Simulation summary

- berndtite (SnS2) (P-3m1, No. 164): LDA theoretical band gap 1.00 eV [experiment: band gap 2.25 eV (2H polytype, hexagonal layered, single crystal, 300 K, FTIR optical absorption)]
- Al2TaNbN4O2 (P1), -2% biaxial strain in the (001) plane: PBE longest distance from Al to its first shell of neighbours 1.903 Å, strain normal to the (001) plane 1.959 %
- PdCoOTe (R3m): PBEsol volume 15.6 Å³ per atom
- ReTa2NbS8 (P3m1, No. 156): PBE+D3(BJ) energy of formation -0.98 eV per atom
- Tb8FeAl3 (P63mc): PBE volume 25.9 Å³ per atom
- W2MoReS8 (P3m1), at 4 GPa: PBE+D3(BJ) theoretical band gap 0.00 eV
- Co3Rh3W2 (Amm2, No. 38), +3% uniaxial strain along [001], other dimensions held: PBEsol net moment 0.20 μB per atom
- AlInPAs (P3m1, No. 156), +0.5% biaxial strain in the (0001) plane: SevenNet-0+D3(BJ) (machine-learned potential) volume 24.2 Å³ per atom
- AlNa2BC2 (P-6m2, No. 187), at 2 GPa: PBEsol lowest optical phonon at the zone centre (negative if imaginary) 119.6 cm⁻¹
- ordered Mg0.5Cd0.5Se (R3m, No. 160): PBE volume 28.3 Å³ per atom
- ordered HgS0.2Te0.8 (R3m, No. 160): Stillinger-Weber (force field) bulk modulus 46 GPa
- TaVO5 (P21/m), +2.25% shear strain between [100] and [010]: SCAN (remark: doubtful) mean electron mass 3.86 electron masses
- ordered Si0.5Ge0.5 (P-3m1, No. 164): GFN1-xTB (tight binding) volume 23.1 Å³ per atom
- hexagonal diamond Si: PET-MAD-S 1.6 (machine-learned potential) transverse speed of sound in a polycrystal 4.905 km/s, elastic Debye temperature 594.3 K [experiment: Si (Fd-3m): transverse speed of sound 5.5 km/s; Si (cubic, Fd-3m): Debye temperature 645 K (single crystal)]
- Al7Pb (P4/mmm, No. 123): PET-OMat-S (machine-learned potential) (remark: without LO-TO splitting) top optical phonon 281 cm⁻¹
- Ni4CaSrO8 (Pmmn, No. 59): r2SCAN largest spin moment on one atom 1.120 μB
- HgSr (Pm-3m, No. 221): PET-OMAD-S (machine-learned potential) shear modulus (Hill average) 18.40 GPa, Young's modulus (Hill average) 46.18 GPa, elastic constant C11 51.86 GPa, elastic constant C12 21.16 GPa, elastic constant C44 20.77 GPa, Poisson's ratio (Hill average) 0.255
- Hf3SeS5, sheet: PBE ionization potential 6.13 eV
- In3AgAu7Ni5 (Amm2, No. 38): r²SCAN+rVV10 density of states within about 0.4 eV of the Fermi level 0.577 states/eV per atom
- Y3LaO6 (R3, No. 146), +2.4% biaxial strain in the (0001) plane: PET-OMat-S (machine-learned potential) volume 15.8 Å³ per atom
- VNbC2 (R-3m, No. 166): PBE density of states within about 0.2 eV of the Fermi level 0.442 states/eV per atom, mean Fermi velocity 4.761 10⁵ m/s
- ZrTiWSi6 (P2), +1.5% biaxial strain in the (001) plane, other dimensions held: r2SCAN density of states within about 0.2 eV of the Fermi level 0.248 states/eV per atom, energy relative to the unstrained cell 8.906 meV/atom, mean in-plane stress, positive in tension 6.343 GPa
- ordered NbS1.5Se0.5, two-dimensional structure: PBE (remark: doubtful) work function 6.00 eV
- Si2GeP4 (P2_1/m, No. 11): PET-OMAD-S (machine-learned potential) volume 21.7 Å³ per atom